Compound & Symmetry & experiment & Functional & Atomic volume [Å³ per atom] \\
\hline
Ba2CaCu2HgO6 (Hg1212) & - & - & r2SCAN & 15.9 \\
barium lutetium sulfide BaLu2S4 & Pnma & volume 24.44 Å³/atom (293 K, diffraction) & r2SCAN & 24.6 \\